SnTa₃Se₆Te₂ (#156), under an applied pressure of 4.5 GPa by rev-vdW-DF2 -> mean atomic volume 21.9 Å^3/atom
MgGeN₂ (#8) by TPSS -> mean atomic volume 11.9 Å^3/atom
GaB4As3PSb (P1), at 6 GPa by DFT (PBEsol) -> mean atomic volume 14.8 Å^3/atom
CaMgGe₂P₄ (#82) by PET-MAD-S 1.6+D3(BJ) (machine-learned potential) -> mean atomic volume 22.5 Å^3/atom
TiFe₃Al₂ (#123), under biaxial strain of -3.6% in the (001) plane by DFT (PBEsol) -> mean atomic volume 11.4 Å^3/atom
alpha-Zn3P2 (P42/nmc), at 10 GPa by SevenNet-0 (machine-learned potential) -> mean atomic volume 16.8 Å^3/atom; vs observed: Zn3P2 (P42/nmc) at ambient pressure: volume = 18.59 Å³/atom (diffraction)
ordered InTe₀.₂₅Se₀.₂₅S₀.₅ (#1), ordered Cm structure with 30% unlike-atom pairs by MACE-MPA-0+D3(BJ) (machine-learned potential) -> mean atomic volume 29.9 Å^3/atom
Ba3Ni2O5 (Immm) by DFT (r2SCAN) -> mean atomic volume 15.8 Å^3/atom